First-principles data

YTa<sub>3</sub>N<sub>6</sub> in Ia-3 was studied in PBEsol, where its magnetic moment per atom equals 0.0 Bohr magnetons per atom.
ZrNbC2 in R-3m was studied in r2SCAN, quasi-harmonic to first order, where its direction-averaged linear expansion coefficient α<sub>L</sub>(300 K) computed with the r2SCAN functional equals 6.2 ppm/K, its average linear thermal expansion coefficient from 300 to 1000 K calculated with r2SCAN equals 7.3 ppm/K, its Grüneisen γ (300 K, r²SCAN) equals 1.89 and its thermal pressure coefficient αK_T at 300 K calculated with r²SCAN equals 4.90 MPa/K.
Within a hydrogen-like model (on r2SCAN+rVV10's band mass), the silver interstitial (Ag<sub>i</sub>) in ordered CdTe<sub>0.2</sub>Se<sub>0.8</sub> in P3m1 (remark: a hydrogen-like estimate) is found to have a donor ionization energy of 0.02 eV and a min(E<sub>T</sub> − E<sub>V</sub>, E<sub>C</sub> − E<sub>T</sub>) for the deepest defect level of 0.02 eV.
Within r2SCAN, U<sub>2</sub>Tc in Cmmm is found to have a maximum local magnetic moment of 1.33 Bohr magnetons, a magnetic polarization J of 0.06 T, an absolute value of the spin polarization at E<sub>F</sub> of 9 % and an energy advantage of parallel spin alignment over the best alternative arrangement of -4 meV per magnetic atom.
Within the study of a defect in HSE06 (with r2SCAN's lattice and size correction), a manganese-on-bismuth substitution (Mn<sub>Bi</sub>) in β-bismuth oxide is found to have an E<sub>C</sub> − E<sub>D</sub> (HSE06) of 1.44 eV, an acceptor transition level of the defect above the valence band maximum (HSE06) of 1.80 eV and a deepest defect transition level measured from the nearer of the VBM and CBM (HSE06) of 1.32 eV.
Pd2Cu5 in C2/c was studied in r2SCAN+rVV10, where its magnetic moment per atom equals 0.0 Bohr magnetons per atom.
Within r2SCAN+rVV10, AgCdAlTe3 in C2221 is found to have a formation enthalpy of -0.4 eV/atom.
ScCd<sub>8</sub>Al<sub>7</sub>Sb<sub>8</sub>Te<sub>8</sub> in P1 was studied in HSEsol, where its computed band gap with SOC equals 1.76 eV, its mass density equals 5.16 g/cm^3 and its ΔE vs. competing phases equals 50 meV per atom.
Within r2SCAN+rVV10, Ni<sub>2</sub>BiTe in P-6m2 is found to have a formation enthalpy of -0.1 eV/atom.
Ge<sub>3</sub>TeSe<sub>2</sub> (10-13) in P3m1 was studied in r2SCAN, where its surface energy equals 0.2 J/m2.
Within r2SCAN, Y<sub>2</sub>Pt (001) in Pnma is found to have a r²SCAN adsorption energy E<sub>ads</sub> of molecularly adsorbed CH<sub>4</sub> of -0.17 eV.
Within r2SCAN+rVV10, the (100) surface of BaTl8 in I4/mmm is found to have a surface energy of 0.5 J/m2.
Within r2SCAN, NdMnIrSi<sub>2</sub> in P4/nmm is found to have a formation enthalpy of -0.8 eV/atom.
The (100) surface of GdCrO3 in Pnma was studied in r2SCAN+U, where its adsorption energy of atomic hydrogen on a surface anion equals -0.41 eV.
The boron interstitial (B<sub>i</sub>) in Hf<sub>5</sub>Ge<sub>4</sub> in Pnma was studied in r2SCAN, where its binding energy (BE) of one additional B atom equals -1.03 eV, its volume change on inserting one B atom equals 10.6 Å³ and its net cell magnetic moment change ΔM for one added B atom equals 0.00 Bohr magnetons.
Within r2SCAN, against HSE06's band edges, the silver interstitial (Ag<sub>i</sub>) in scandium pyrogermanate (Sc<sub>2</sub>Ge<sub>2</sub>O<sub>7</sub>) in Fd-3m is found to have a donor ionization energy of 0.71 eV, an E<sub>A</sub> − E<sub>V</sub> of 4.90 eV and a min(E<sub>T</sub> − E<sub>V</sub>, E<sub>C</sub> − E<sub>T</sub>) for the deepest defect level of 1.10 eV.
Within r2SCAN, germanium dissolved at low concentration in FeB-type hafnium monoboride in Pnma is found to have a germanium heat of solution of -0.57 eV, a Ge dissolution enthalpy under solute-saturated conditions of 1.58 eV and a relaxation volume of the Ge solute of 10.1 Å³.
Within r2SCAN, LiCu<sub>2</sub>Zn<sub>2</sub> in I4/mmm is found to have a formation enthalpy of -0.1 eV/atom.
La<sub>7</sub>TeI<sub>12</sub> in R-3 was studied in r2SCAN+rVV10, where its formation enthalpy equals -1.6 eV/atom.
A neutral Rh vacancy in Ti5Rh6Al in Immm was studied in LDA, where its net magnetic moment of the vacancy supercell relative to the pristine supercell equals 0.00 Bohr magnetons.
Within r2SCAN+rVV10, Hg<sub>3</sub>BeTe<sub>4</sub> in I-42m is found to have a volume per atom of 31 Å3/atom.
Within r2SCAN, La<sub>3</sub>BiO<sub>6</sub> in R-3 is found to have an elongation of the Wulff shape of 1, a flatness of the minimum-surface-energy crystal shape of 1.138, an average surface energy γ<sub>avg</sub> of the Wulff particle of 0.73 J/m2, an energy of formation for a particle 5 nanometres in size of -2.948 eV/atom and a sphericity of the Wulff shape of 0.94.
Within r2SCAN, a neutral Zn vacancy in MgZn3Se4 in I-42m (Zn-rich) is found to have a formation enthalpy of 4.0 eV.
ZnTiNb<sub>2</sub>O<sub>8</sub> in P2 was studied in r2SCAN+rVV10, where its formation enthalpy equals -2.9 eV/atom.
Within r2SCAN, Sc<sub>4</sub>PtGe<sub>3</sub> (001) in Pmm2 (remark: on the first side of (001), next to Ge and Sc, at a higher saddle than the lowest, with the bond at 1.89 Å) is found to have a r2SCAN transition-state energy for N<sub>2</sub> dissociation of 0.968 eV.
Within r2SCAN, NaTi<sub>2</sub>SbO<sub>6</sub> in P4mm is found to have a magnetic moment per atom of 0.0 Bohr magnetons per atom.
Interstitial N in Pr3Th5As8 in R-3m was studied in r2SCAN+rVV10 (remark: sensitive to the k-mesh), where its binding energy (BE) of one additional N atom equals 1.26 eV.
In experiments on BiSb3Te6 (alloy, R-3m), the band gap is 0.17 eV (FTIR absorption edge). Within HSE06, BiSb3Te6 in R3m is found to have a computed energy gap of 0.5 eV.
Within r2SCAN, Pr<sub>2</sub>CdSi<sub>2</sub> (211) in P4/mbm is found to have a workfunction of 3.5 eV.
ordered ZnTe<sub>0.5</sub>Se<sub>0.5</sub> in R3m was studied in r2SCAN, where its bulk modulus B<sub>0</sub> equals 56 GPa.
Al<sub>15</sub>Sn<sub>8</sub>MoO<sub>32</sub> in P1 was studied in r2SCAN, where its volume per atom equals 14 Å3/atom.
β-gallium(II) sulfide in P6<sub>3</sub>/mmc was studied in r2SCAN+rVV10, where its magnetic moment per atom equals 0.0 Bohr magnetons per atom.